Calculated properties

compound, space group, system, theory, calculated energy band gap [eV], experiment
ordered Ge0.25Si0.75, R3m, -, PBE0@PBE, 1.65, -
NaSbTe2, R-3m, "(11-20) surface, 10.9 Å film", MS2, 0.59, "bulk NaSbTe2 (alloy, Fm-3m): band gap 0.47 eV"
BaCd2Sb2, P-3m1, "(11-20) slab, film 7.3 angstroms in thickness", DFT-PBE, 0.44, -
GaAl2P3, P3m1, "(11-20) slab, film 9.7 angstroms in thickness", WC, 0.90, -
ordered K0.5Li0.5BiO3, R32, -, HSE06@PBE, 0.88, -
ordered K0.5Rb0.5AlGeO4, P3, -, HSE06@PBE, 5.49, -
TiCl4, C2/c, -, DFT-HSE06, 3.60, -
SnGe2Te3, Cm, -, PW91, 0.22, -
ordered PtGe0.5Si0.5, Pmc21, "(010) slab, film 18.1 angstroms in thickness", WC, 0.00, -
wurtzite GaAs, P63mc, "(10-10) surface, 17.5 Å film", PBE0@PBE, 1.90, "bulk GaAs (phase not stated): band gap 1.4 eV (n+ layer, rounded value)"
orthorhombic GeSe, -, -, rev-vdW-DF2, 0.66, band gap 1.16 eV (orthorhombic)
InGaS3, Cm, "(010) slab, film 7.7 angstroms in thickness", DFT-PBEsol, 1.88, bulk InGaS3 (P61): band gap 2.73 eV (imaging spectroscopic ellipsometry)
Ni2GeSi, Pmn21, "(100) surface, 6.7 Å film", DFT-PBE, 0.00, -
AgBiAsCl, R3m, "two-dimensional structure, 4L", r2SCAN+D3(BJ), 0.00, -
CuPt-ordered GaP0.5As0.5, R3m, "(11-20) slab, film 6.0 angstroms in thickness", HSE06@PBE, 1.00, "bulk GaP0.5As0.5 (alloy, F-43m): band gap 2.0 eV (300 K)"
theta-Al2O3, C2/m, "(100) slab, film 11.5 angstroms in thickness", HSEsol, 6.14, "bulk Al2O3 (θ, C2/m): band gap 7.4 eV"
InBr, Cmcm, -, HSE06@PBE, 1.50, "band gap 2.13 eV (single crystal, 2 K, wavelength-modulated absorption)"
ordered BiSbS0.5Te0.5Se2, Pm, "two-dimensional structure, 1-layer slab", HSE06@PBE, 1.13, -
SiO2, Cc, "(010) surface, 13.2 Å film", DFT-PBE, 1.55, "bulk SiO2 (quartz, P3121): band gap 9.0 eV (approximate)"
GaAlN2, P3m1, -, DFT-HSE06, 4.22, -
Li2LuCl5, I4/m, "(100) slab, film 4.0 angstroms in thickness", HSE06@PBE, 3.60, -
zinc-blende AlP, -, -, DFT (LDA), 1.57, "band gap 2.45 eV (zincblende, 298 K, indirect)"
ZrPtSi2, Pmn21, -, DFT-PBEsol, 0.00, -
ZrO2, P42/nmc, "(100) surface, 5.4 Å film", DFT-PBE, 2.65, "bulk ZrO2 (tetragonal, P42/nmc): band gap 5.8 eV"